First-principles data

## rhombohedral ordered LuCr2Ga0.5Al0.5 (space group R-3m, #166)
r2SCAN+rVV10 results
m*_DOS,e: 1.90 mₑ
minimum directional electron effective mass: 0.46 mₑ
m*_e along the heaviest axis: 0.47 mₑ
splitting between the lowest and next conduction bands at the conduction band minimum: 0.57 eV
hole density-of-states effective mass: 1.47 mₑ
smallest principal effective mass of holes: 0.77 mₑ

## orthorhombic SnMg2O4 (space group Cmmm, #65)
r2SCAN results
cell volume per atom: 11.6 Å^3/atom

## alpha-Zn2V2O7 (space group C2/c)
r2SCAN+rVV10 results
theoretical bandgap energy: 2.71 eV

## monoclinic SnPbI4 (space group C2/m, #12)
HSE06+D3 results
theoretical bandgap energy: 2.47 eV

## BaAlSiH (space group P3m1)
perturbation theory (r2SCAN) results
optical dielectric constant (AMSET input): 12.1

## tetragonal Ta4SiTe4 (space group P4/mcc, #124)
r2SCAN+rVV10 results
density ρ: 7.87 g cm⁻³
formation energy ΔE_cp relative to the most competing phases: 19 meV atom⁻¹
cohesion energy: 5.91 eV/atom
electronic density of states at the Fermi level N(E_F): 0.12 per eV per atom

## cubic AlPtNb6 (space group Pm-3, #200)
r2SCAN, from the optical spectrum results
free-carrier plasma frequency ω_p: 3.22 eV

## Tl2MnVBr6 (space group P21/c)
r2SCAN+U+rVV10 results
minimum VB1–VB2 splitting over states near the VBM: 0.00 eV
smallest principal effective mass of holes: 4.90 mₑ
highest hole effective mass in any crystal direction: 7.75 mₑ
energy separation between the highest and second-highest valence bands at the VBM k-point: 0.00 eV

## FeOCl-type ZrNCl
r2SCAN+rVV10 results
cell volume per atom: 19.6 Å^3/atom
experimental value: ZrNCl (R-3m): volume 17.29 Å³/atom (diffraction)

## Rb2ZnSnS4 (space group I-4)
PBEsol results
net spin moment: 0.00 μB per atom

## hexagonal MoLu6Sb2 (space group P-62m, #189)
r2SCAN+rVV10 results
highest Drude plasma frequency along any direction: 1.23 eV
intermediate plasma frequency ω_p normalized to the smallest ω_p: 1.5

## monoclinic ZnBr3Cl (space group C2/c, #15)
r2SCAN+rVV10 results
cell volume per atom: 30.7 Å^3/atom